crystal	space group	system	observed	theory	volume [Å³/atom]
ordered AlP$_{0.5}$Sb$_{0.5}$	R3m, #160	+2.25% [0001] uniaxial strain	-	r2SCAN	25
vanadium digermanide	P6$_2$22, #180	-	-	r2SCAN-L	15
ordered Sr$_{0.5}$Ca$_{0.5}$La$_2$InN	I4/mmm, #139	+3.6% [110] uniaxial strain	-	r2SCAN+SOC	27
intermetallic NbIrCu$_4$	F$\bar{4}$3m, #216	-	-	MACE-MPA-0 (machine-learned potential)	13
intermetallic La$_4$CuIn$_3$	Pmm2, #25	-0.5% [010] uniaxial strain	-	HISS+SOC	31
hafnium titanium indium boride HfTi$_2$InB	P4/mmm, #123	-	-	r2SCAN	17
ordered HgSe$_{0.75}$S$_{0.25}$	P$\bar{4}$3m, #215	-	-	PBEsol	28
intermetallic Fe$_8$Ga$_2$AlZn	P$\bar{1}$, #2	-	-	PBEsol	12
Cs2Te5	C2/m	-	-	PBEsol	40
L12 Pd$_3$Sn	Pm$\bar{3}$m, #221	-	volume 15.71 Å³/atom (diffraction)	PET-OMAD-S (machine-learned potential)	16
intermetallic MgRuGa	Pmmm, #47	-	-	vdW-DF-C09	18
intermetallic V$_3$Zn$_6$Al$_2$Ga	C2/m, #12	-	-	r2SCAN+D3(BJ)	13
ordered CaIn$_{0.5}$Ga$_{0.5}$N	P4mm, #99	at 3 GPa	-	PBEsol	16
lithium sulfide LiS$_2$	P2$_1$/c, #14	-	-	PET-MAD-S 1.6 (machine-learned potential)	20
magnesium mercury oxide Mg$_2$HgO$_3$	R$\bar{3}$m, #166	-	-	LDA	12
barium indium oxide	Ima2, #46	-1.2% [100] uniaxial strain	unstrained Ba2In2O5 (Ima2): volume 16.97 Å³/atom (diffraction)	r2SCAN	17
yttrium lutetium aluminum oxide Y$_2$LuAlO$_6$	R$\bar{3}$, #148	biaxially strained by -2% in the (10$\bar{1}$0) plane	-	PBEsol	12
intermetallic Nb$_2$Al	I4/mmm, #139	-	-	r2SCAN+SOC	17
intermetallic MoRuRhPt	Pmmm, #47	-	-	PBEsol	14
chalcopyrite CGSe	-	-	volume 21.76 Å³/atom (293 K, diffraction)	HSE06	22
intermetallic TiPtAl$_2$	Fm$\bar{3}$m, #225	-	-	r2SCAN+D3(BJ)-ATM	15
Cs$_2$TiBr$_5$I	I4mm, #107	biaxially strained by -1% in the (110) plane	-	r2SCAN+rVV10	34
zinc cadmium telluride Zn$_5$CdTe$_6$	P31m, #157	-	-	PBEsol	29
LiScPtSi	F-43m	+1% biaxial strain in the (001) plane	-	r2SCAN	15